Computed values

Q: What does SevenNet-0 (machine-learned potential) give for Ag2 Pb1 S2 (I41/amd) (remark: without LO-TO splitting)?
A: The top optical phonon is 312 cm-1.

Q: What does HSE06 hybrid DFT give for wurtzite-derived Mg2PN3 (-0.75% uniaxial strain along [001])?
A: The theoretical band gap is 5.14 eV.
Measurements on unstrained Mg2PN3 (Cmc21) find an optical gap of 5.0 eV (at an unstated temperature, by diffuse reflectance spectroscopy).

Task: estimate the BEEF-vdW result for Pt7AlGe2 (I4/mmm).
Answer: density of states within about 0.2 eV of the Fermi level 0.429 states/eV per atom

Q: What does HSE06 hybrid DFT give for C2 Hf3 Sc1 Te2 (P-3m1) (P-3m1 order with 0% unlike pairs) (remark: doubtful: it includes the strain energy of another functional's geometry)?
A: The energy relative to the P3m1 order is 0.897 meV/atom.

Task: estimate the PET-MAD-S 1.6 (machine-learned potential) result for Li4CuBr5 (R3m).
Answer: energy of formation -1.55 eV/atom

Q: What does TM give for Co1 Fe3 Ni2 Pt2 (Pmmm) (remark: doubtful: it includes the strain energy of another functional's geometry)?
A: The energy of formation is -0.15 eV/atom.

Q: What does r2SCAN+D3(BJ) give for Te3 Ti1 (P21/m) (+3% uniaxial strain along [100])?
A: The lattice constant a is 6.062 Å, the lattice constant b is 3.737 Å, the lattice constant c is 9.906 Å, the density is 6.459 g/cm³, the mean distance to the nearest neighbour is 2.809 Å and the shortest distance from Te to its first shell of neighbours is 2.802 Å.

Q: What does DFT (PBEsol) give for Fe2 Ru2 V3 (C2/m) (spins parallel)?
A: The lattice constant a is 7.114 Å, the lattice constant b is 4.107 Å, the lattice constant c is 6.370 Å, the density is 8.970 g/cm³ and the mean distance to the nearest neighbour is 2.438 Å.

Q: What does M06-HF give for Hg1 Pb3 S1 Se3 (Pm) (on the lattice of Cd3HgSSe3)?
A: The theoretical smallest direct gap is 5.783 eV and the median energy of the optical transitions is 9.104 eV.

Task: estimate the PET-MAD-S 1.6 (machine-learned potential) result for Cs3 H6 Rh1 (Fm-3m).
Answer: volume 18.7 Å³/atom

Task: estimate the CHGNet 0.3.0 (machine-learned potential) result for Ba1 I1 O6 Rh1 (P312) (at 5 GPa).
Answer: volume 15.0 Å³/atom

Task: estimate the HSE06+D3 result for Ga1 In2 S1 Se2 (P3m1) (at 1 GPa).
Answer: hole mass (harmonic mean over directions) 0.313 m_e

Task: estimate the HSE06 hybrid DFT result for Co1 Nb5 Zn4 (P4/mmm).
Answer: theoretical band gap 0.00 eV

Task: estimate the SevenNet-l3i5 (machine-learned potential) result for O1 Zr2 (P-3m1) (remark: doubtful: it relaxed to a cell whose proportions differ from the given one's by over 8%).
Answer: volume 15.8 Å³/atom

Q: What does HSEsol give for Hg1 Pb1 Se4 Sn2 (Imma) (Imma order with 62% unlike pairs) (remark: doubtful)?
A: The density of states within about 0.4 eV of the Fermi level is 0.155 states/eV per atom.

Q: What does r2SCAN-L give for I2 O1 Se1 (P21/c) (at 1 GPa)?
A: The theoretical smallest direct gap is 1.234 eV.

Q: What does SCAN give for NaSrCoH6 (F-43m)?
A: The energy of formation is -0.51 eV/atom.

Q: What does DFT-LDA give for Fe1 Mn1 (Pmma) (remark: doubtful)?
A: The density of states within about 0.2 eV of the Fermi level is 1.188 states/eV per atom and the mean Fermi velocity is 3.096 10⁵ m/s.

Q: What does DFT (PBEsol) give for InCuPbS3 (Ama2)?
A: The hole mass (harmonic mean over directions) is 1.324 m_e.

Q: What does rev-vdW-DF2 give for TiW2S2Se4 (P3m1)?
A: The energy of formation is -0.80 eV/atom.

Q: What does PBEsol+SOC give for Ba1 Fe1 O6 Sb1 (P312) (spins ferromagnetic)?
A: The largest spin moment on one atom is 2.272 μB and the largest orbital moment on one atom, in size is 0.002 μB.

Task: estimate the r2SCANh result for open-framework Si (Si24) (Cmcm) (+1.6% uniaxial strain along [001], other dimensions held).
Answer: theoretical band gap 1.16 eV
As measured, unstrained Si (Cmcm) has a band gap of 1.29 eV (powder, optical absorption edge).

Task: estimate the r2SCAN meta-GGA result for Bi1 Li7 O6 (R3) (remark: doubtful).
Answer: hole mass (harmonic mean over directions) 2.921 m_e

Q: What does r2SCAN+D3(BJ) give for C11H15CuCl2N2O2 (P1) (at 4 GPa)?
A: The lowest optical phonon at the zone centre (negative if imaginary) is 60.80 cm⁻¹.

Q: What does DFT (PBEsol) give for Cs1 Hg1 (Pm-3m)?
A: The energy of formation is -0.16 eV/atom.

Task: estimate the HISS result for Ge1 Rh4 Sc2 Sn1 (P4/nmm).
Answer: theoretical band gap 0.00 eV

Q: What does PET-OMat-S (machine-learned potential) give for Cr4 N3 Si1 (P63/mmc) (remark: not the ground state)?
A: The elastic constant C44 is 95.29 GPa, the Poisson's ratio (Hill average) is 0.349, the longitudinal speed of sound in a polycrystal is 7.366 km/s, the transverse speed of sound in a polycrystal is 3.545 km/s and the elastic Debye temperature is 555.8 K.

Q: What does DFT (PBEsol) give for double perovskite LiLa2NbO6?
A: The shear modulus (Hill average) is 55.17 GPa, the Young's modulus (Hill average) is 140.4 GPa, the Poisson's ratio (Hill average) is 0.273, the longitudinal speed of sound in a polycrystal is 5.332 km/s and the transverse speed of sound in a polycrystal is 2.980 km/s.

Task: estimate the r2SCAN meta-GGA result for Cd2Zn5Te7 (R3m) (-0.5% biaxial strain in the (0001) plane).
Answer: energy relative to the unstrained cell 0.491 meV/atom and mean in-plane stress, positive in tension -0.458 GPa

Task: estimate the TASK result for Al6 Cr1 Ti1 (P4/mmm).
Answer: net moment 0.30 μB/atom

Q: What does r2SCAN meta-GGA give for Hg1 Li2 S1 Se3 Si1 (Cm)?
A: The mean electron mass is 0.21 m_e.

Q: What does rMS-RPBEl give for Mg2Cd6S5Se3 (P3m1) (on the lattice of Mg2Zn6S5Se3)?
A: The theoretical smallest direct gap is 1.490 eV.